* BaSrLa2Cu2S6 in Amm2: GW (G0W0@r2SCAN) median energy of the optical transitions 6.527 eV
* Hf3Ge2 in P4/mbm, (101)-oriented surface, 9.7 Å slab: DFT-PBEsol computed band gap 0.00 eV [observed: bulk Hf3Ge2 (P4/mbm): band gap 0 eV (metallic, no gap)]
* Mo2V2STe7 in P3m1: rVV10 lattice constant a 3.575 Å, lattice constant c 27.64 Å
* RuIr2Co in I4/mmm, (100)-oriented surface, 5.6 Å slab: DFT-PBEsol (remark: doubtful: the cells may be in different spin or electronic states, so their differences needn't come from the stated change) net moment 0.03 μB per atom
* Ti2CoCu in Fm-3m, Ni atom occupying a Cu lattice site, on 1 of 8 sublattice sites: SG4 density of states within about 0.4 eV of the Fermi level 1.198 states/eV per atom
* Mn4CoNi3 in Fmm2: MEAM (force field) (remark: not the ground state) transverse speed of sound in a polycrystal 2.717 km/s, elastic Debye temperature 400.2 K
* NbWCr2 in P4/mmm, neutral W vacancy defect, supercell size: 32 atoms, reference: pure elements: r2SCAN+rVV10 (remark: doubtful: it includes the strain energy of another functional's geometry) defect formation energy 5.27 eV
* iridium dioxide in P42/mnm, Co atom occupying an Ir lattice site, x_Co = 25%: PBEsol+DMFT largest lasting moment of a d shell in the paramagnet 0.134 μB, largest instantaneous moment of a d shell 1.230 μB
* CaCu4In in F-43m, Zr atom occupying a Ca lattice site, on 1 of 4 sublattice sites: DFT-HSE06 density of states within about 0.4 eV of the Fermi level 0.280 states/eV per atom
* Ca3Ni2Zn2Sb4 in P-3m1, Cu atom occupying a Zn lattice site, on 1 of 6 sublattice sites: DFT-PBEsol substitution energy 0.23 eV
* Mg3Y2Au4 in P-3m1, (10-10) surface, 12.3 Å film: r2SCAN+D3(BJ) (remark: doubtful: the cell's symmetry or starting geometry may have kept it from a lower structure) work function 3.24 eV
* Ca5Zn2Al in Fmmm, neutral Zn-on-Al antisite, 32-atom cell: DFT-HSE06 density of states within about 0.4 eV of the Fermi level 0.642 states/eV per atom
* Sn2PtS4Se2 in Cm: HISS computed band gap 2.23 eV
* Ti2Ta in P6/mmm, (10-11) surface, 9.1 Å film: HSEsol (remark: doubtful: it includes the strain energy of another functional's geometry) surface energy 2.55 J/m²
* ZrPd2Ag in P4/mmm, neutral Pd vacancy, 32-atom cell, from the pure elements: PET-MAD-S 1.6 (machine-learned potential) defect formation energy 2.14 eV
* ordered GaSe0.5S0.5, Sb atom occupying a Se lattice site in a sheet, on 1 of 8 sublattice sites: DFT (LDA) ionization potential 5.56 eV